DFT results

HSE06 hybrid DFT run on Ga3NSb2 (Cm) finished: volume = 21.7 Å³/atom
r2SCAN meta-GGA run on hexagonal ZrAuAl (P6₃/mmc), [112̄0] axis strained uniaxially by +3% finished: volume = 18.5 Å³/atom
SevenNet-l3i5+D3(BJ) (machine-learned potential) run on monoclinic Be₂Zn₂TeS₃ (Pm) finished: volume = 18.6 Å³/atom
r2SCAN meta-GGA run on tetragonal ordered Hf₀.₅Ti₀.₅Sn (P4/mmm) finished: volume = 20.6 Å³/atom
DFT (PBEsol) run on tetragonal TaTi₂InB (P4/mmm) finished: volume = 16.0 Å³/atom
r²SCAN+rVV10 run on monoclinic Mg₂NiN₂ (C2/m) finished: volume = 11.8 Å³/atom
PET-OMat-S (machine-learned potential) run on hexagonal HfCu₂ (P6/mmm), biaxial ε_∥ = +1.5%, (0001) plane finished: volume = 15.1 Å³/atom
r²SCAN+rVV10 run on tetragonal LaScS₂ (P4/mmm) finished: volume = 22.0 Å³/atom
MACE-MPA-0 (machine-learned potential) run on orthorhombic NbIr (Cmmm) finished: volume = 16.3 Å³/atom [experimental value: NbIr (P4/mmm): volume = 15.66 Å³/atom (diffraction)]
PBEsol+D3(BJ)-ATM run on Al3BN3P (P3m1) finished: volume = 10.8 Å³/atom
DFT-LDA run on trigonal CdS (cadmium sulfide) (P3₁21) (remark: doubtful) finished: volume = 19.2 Å³/atom [experimental value: CdS (F-43m): volume = 24.81 Å³/atom (diffraction)]
vdW-DF2 run on tetragonal YZr₂Pt₃ (P4/mmm) finished: volume = 21.3 Å³/atom
r²SCAN+rVV10 run on Pt2GeO6 (C2/m) finished: volume = 11.4 Å³/atom
BEEF-vdW run on rhombohedral Sr₂BiSbO₆ (R3̄) finished: volume = 15.4 Å³/atom
PET-OMat-S (machine-learned potential) run on CdBeSeTe (P3m1) finished: volume = 26.2 Å³/atom
optB88-vdW run on rhombohedral Sb (R-3m) finished: volume = 32.1 Å³/atom [experimental value: volume = 30.21 Å³/atom (299 K, diffraction)]
DFT (PBEsol) run on tetragonal Ti₂Ir (I4/mcm) finished: volume = 16.5 Å³/atom
HSE12 run on rhombohedral CdSnAsSb (R3m), [0001] axis strained uniaxially by +4.5% finished: volume = 32.5 Å³/atom
r2SCAN meta-GGA run on triclinic Mg₂BeHgZn₂Te₄S₂ (P1) finished: volume = 26.6 Å³/atom
r²SCAN+D4 run on monoclinic CsH₂N (P2₁/m) finished: volume = 17.5 Å³/atom
HSE06 hybrid DFT run on trigonal Cd₄HgZnSe₆ (P3m1) finished: volume = 28.1 Å³/atom
r2SCAN meta-GGA run on HgCd3S2Te2 (P3m1) finished: volume = 30.2 Å³/atom
rev-vdW-DF2 run on monoclinic RbTlCuAuI₄ (C2), [100] axis strained uniaxially by +0.5% finished: volume = 38.9 Å³/atom
DFT (PBEsol) run on orthorhombic InAl₂N₃ (Imm2) finished: volume = 11.9 Å³/atom
HISS run on tetragonal Mn₂FeCoAl₈ (I4/mmm) (remark: doubtful) finished: volume = 12.9 Å³/atom
MACE-MPA-0 (machine-learned potential) run on cubic MgScNiCu (F4̄3m) finished: volume = 15.8 Å³/atom
r2SCAN meta-GGA run on Ge3Si2 (R-3m) finished: volume = 21.6 Å³/atom
PET-OMat-S (machine-learned potential) run on Ni2CuAl (I4/mmm), +0.5% biaxial strain in the (001) plane finished: volume = 11.6 Å³/atom
DFT (PBEsol) run on GaBAs2 (R3m), at 2.5 GPa finished: volume = 17.5 Å³/atom
DFT (PBEsol) run on monoclinic SrCa₂Tl₂As₄ (C2/m) finished: volume = 29.1 Å³/atom
GFN1-xTB (tight binding) run on wurtzite aluminum phosphide finished: volume = 21.5 Å³/atom
PET-OMAD-S (machine-learned potential) run on orthorhombic SiC (silicon carbide) (I2₁2₁2₁), biaxial ε_∥ = -0.5%, (001) plane finished: volume = 10.8 Å³/atom [experimental value: unstrained SiC (R3m): volume = 10.36 Å³/atom (diffraction)]